Ga₂Al₄PNAs₄ (space group Cm, monoclinic) by r²SCAN -> atomic volume 20.0 Å3/atom
ScAl₃N₄ (space group P3m1, trigonal), ε_biax = -0.5% in the (0001) plane by PET-MAD-S 1.6 (machine-learned potential) -> atomic volume 11.3 Å3/atom
Co2Ga2Ge (space group P-3m1) by SevenNet-0 (machine-learned potential) -> atomic volume 13.7 Å3/atom
chalcopyrite silver thioaluminate (space group I4̄2d, tetragonal), ε_biax = +2.4% in the (001) plane by PBEsol+D3(BJ) -> atomic volume 20.5 Å3/atom; vs measured: unstrained AgAlS2 (I-42d): volume 20.80 Å³/atom (diffraction)
In₃Ga₄P₆As (space group R3m, rhombohedral), ε_biax = +1.5% in the (0001) plane by HSE -> atomic volume 23.5 Å3/atom
KNO3 (space group R3m) by vdW-DF-cx -> atomic volume 15.1 Å3/atom; vs measured: volume 15.92 Å³/atom (diffraction)
Sc₂AsPO₆ (space group R3m, rhombohedral) by MACE-MPA-0 (machine-learned potential) -> atomic volume 15.1 Å3/atom
Ca3PdAs4 (space group Immm) by GGA-PBEsol -> atomic volume 23.5 Å3/atom
SnAs3 (space group Pmm2) by PET-MAD-S 1.6 (machine-learned potential) -> atomic volume 23.2 Å3/atom
M-yttrium orthotantalate (space group C2/c, monoclinic), at 3 gigapascals by r2SCAN+SOC -> atomic volume 12.0 Å3/atom; vs measured: YTaO4 (P2/c) at ambient pressure: volume 12.25 Å³/atom (diffraction)
CdAl₄As₄Te (space group R3m, rhombohedral) by mBEEF -> atomic volume 24.8 Å3/atom
W₂SiP (space group P4mm, tetragonal) by r²SCAN -> atomic volume 13.9 Å3/atom